cubic TiS2 (Fd-3m) by DFT (PBE) => volume 19.7 Å³/atom; vs measured: TiS2 (C2/m): volume 39.12 Å³/atom (diffraction)